According to PET-OMat-S+D3(BJ) (machine-learned potential), NaSnAs (P3m1, #156) (remark: without LO-TO splitting) has a highest phonon wavenumber at q = 0 (without LO–TO splitting) of 212 cm-1.
According to r²SCAN, IrCoCuAl (F-43m, #216) has a calculated band gap of 0.00 eV.
At the WC level, CsIrTe2 (P63/mmc) shows a hole eff. mass (directional harmonic avg.) of 1.000 m0.
According to HSE06, NaLiO<sub>2</sub> (P-6m2, #187) has an average volume per atom of 11.1 Å³/atom.
According to r²SCAN, BeCd3Te4 (Cm) has an average volume per atom of 31.7 Å³/atom.
According to PBEsol, AgSnSb (F-43m, #216) has a shear modulus (VRH average) of 14.38 GPa, a VRH Young's modulus of 40.30 GPa, a C11 of 99.57 GPa, a C12 of 52.23 GPa, a C44 of 10.18 GPa and an isotropic Poisson ratio (VRH) of 0.401.
At the HSE06 level, TaMo2WN2 (P4mm) shows an average DOS within approximately ±0.4 eV of the Fermi level of 0.276 states/eV per atom.
At the r²SCAN level, WP (I4<sub>1</sub>md, #109) shows an average volume per atom of 14.5 Å³/atom. Experimentally, WP (Pnma) has a volume of 14.39 Å³/atom (diffraction).
At the HSE06 level, Sr3AsIBr2 (P4/mmm) shows a calculated band gap of 2.04 eV.
At the MACE-MPA-0 (machine-learned potential) level, YAl<sub>2</sub> (P6/mmm, #191) (remark: without LO-TO splitting) shows a highest phonon wavenumber at q = 0 (without LO–TO splitting) of 342 cm-1.
At the r²SCAN level, In<sub>2</sub>NAs (P3m1, #156) (under biaxial strain of +1.5% in the (10-10) plane) shows an average DOS within approximately ±0.2 eV of the Fermi level of 0.170 states/eV per atom, a mean Fermi velocity ⟨v<sub>F</sub>⟩ of 3.848 10⁵ m/s, a Drude plasma energy ħω_p averaged over directions of 2.132 eV, a ⟨ρλ⟩ (orientational average) of 52.00 10⁻¹⁶ Ω m², a strain energy of 4.063 meV per atom and an average in-plane stress (tensile positive) of 2.006 GPa.
At the r2SCAN+D3(BJ) level, rhombohedral WS<sub>2</sub> (+1.2% strain applied along the [1-100] axis) shows a strain energy of 1.861 meV per atom and a σ<sub>uniaxial</sub> (tensile > 0) of 2.802 GPa.
At the SevenNet-0 (machine-learned potential) level, O3-NaCoO<sub>2</sub> shows an average volume per atom of 9.6 Å³/atom.
At the PBEsol+D3(BJ)+SOC level, SiH3Cl (Cmc21) (at 4 GPa) shows a calculated minimum direct band gap of 4.729 eV.
At the PBEsol+DMFT level, BaCuO2 (Cmcm) shows a calculated band gap of 1.27 eV.
At the rVV10 level, Zr<sub>2</sub>S<sub>3</sub>Te (P3m1, #156) (ε<sub>biax</sub> = +1% in the (0001) plane, all other strains zero) shows a min. optical phonon freq. at Γ (imag. as negative) of 24.88 cm-1.